DFT results

LiCuI2 (P4/mmm) by GGA-PBE -> formation energy -0.64 eV atom⁻¹
CaSi (P63/mmc) by PBE+D3(BJ) -> V/N 24.0 Å^3/atom; vs observed: CaSi (Cmcm): volume = 24.22 Å³/atom (diffraction)
Sr2RuSnO6 (I4/m), +1% uniaxial strain along [001] by vdW-DF-C09 -> computed energy band gap 0.00 eV
PbSnSe2Te, sheet by r²SCAN (remark: doubtful) -> work function φ 6.10 eV
cubic perovskite CsMgF3, [111] axis strained by +3%, remaining dimensions unchanged by PBE+D3(BJ) -> m_e* 0.44 m0
Sr2CaGa3Ge3H3 (R3) by GGA-PBEsol -> V/N 18.0 Å^3/atom
Pb2GeSi5 (Cmm2) by r²SCAN -> V/N 24.7 Å^3/atom
NiRu (P4/mmm) by r²SCAN -> DOS within ~0.2 eV of E_F 1.190 states/eV per atom, mean magnitude of the group velocity on the Fermi surface 4.264 10⁵ m/s
C15 ZrMo2 (Fd-3m), +1.6% biaxial strain in the (001) plane, other dimensions held by PET-OMat-S (machine-learned potential) -> strain energy 11.32 meV atom⁻¹, mean in-plane normal stress in the tension-positive convention 6.007 GPa
HgZnTe2 (R3m) by GGA-PBEsol -> unit-cell edge length a 4.448 Å, unit cell dimension c 21.85 Å, ρ 6.937 g/cc, average distance from each atom to its closest neighbor 2.681 Å
MgGaB2C2 (Pmm2) by GGA-PBEsol -> ρ 3.637 g/cc, average distance from each atom to its closest neighbor 1.855 Å, unit-cell edge length a 2.584 Å, unit-cell edge length b 5.010 Å, unit cell dimension c 4.926 Å, mean bond length between the Ga site and its 12 nearest neighbours 2.745 Å
Ge3Si3N8 (R3), ε_biax = +0.5% in the (0001) plane by GGA-PBE -> V/N 10.8 Å^3/atom